First-principles data

formula; space group; system; method; remark; result; experimental value
Ta2CSe (010) surface; Imm2, orthorhombic; 9.7 Å film; PBEsol; -; surface formation energy 2.3 J m⁻²; -
ordered In0.75Ga0.25P; P1, triclinic; -; PET-MAD-S 1.6 (machine-learned potential); -; V/N 24 Å3/atom; -
ZrCo2; Fd-3m, cubic; Hf dopant on a Zr site (Hf_Zr), 25% Hf; PBEsol; -; near-Fermi-level density of states (DOS, window half-width ≈ 0.4 eV) 1.249 states/eV per atom; -
NaSb; P21/c, monoclinic; -; PBEsol; -; calculated minimum direct energy gap 0.541 eV; band gap = 0.82 eV
β-AlGaO3; C2/m; -; r2SCAN; doubtful: it includes the strain energy of another functional's geometry; formation energy per atom -2.7 eV per atom; -
Zn3Cd2S3Se2; Cm, monoclinic; -; PBE; -; "directionally averaged hole effective mass (harmonic mean) 0.271 m_e; energy relative to the composition-weighted average of Cd5S3Se2 and Zn5S3Se2 in their Cm forms 8.286 meV/atom"; -
wurtzite InAs; P63mc; -; HSE06; -; calculated electronic band gap 0.5 eV; InAs (wurtzite, P63mc): band gap = 0.48 eV (nanostructure, 10 K, polarized photocurrent spectroscopy)
ordered Ta0.5Nb0.5C; P-6m2, hexagonal; neutral vacancy on the Nb sublattice (V_Nb), 32-atom cell, from the pure elements; LDA; doubtful: it includes the strain energy of another functional's geometry; formation enthalpy 5.3 eV; -
Ti3Pt2NiGe3; I-4m2, tetragonal; -; PBE; -; Debye characteristic temperature from elastic data 351.1 K; -
beta-Ge3N4 (0001) surface; -; 4.7 Å film; PBE; -; CBM depth below vacuum 5.7 eV; -
CuPt-ordered Ga0.5Al0.5As (11-20) surface; -; 8.0 Å film; PBE; -; CBM depth below vacuum 4.1 eV; -
IrCo2NiAl4; Pmm2; neutral Al vacancy (next to 2 Co, 4 Ir and 2 Ni), 32-atom cell; r2SCAN; -; "near-Fermi-level density of states (DOS, window half-width ≈ 0.4 eV) 0.354 states/eV per atom; spin polarisation of the electronic states near the Fermi level 27.50 %; total spin magnetic moment of the cell 4.237 Bohr magnetons; largest atomic spin magnetic moment 0.715 Bohr magnetons"; -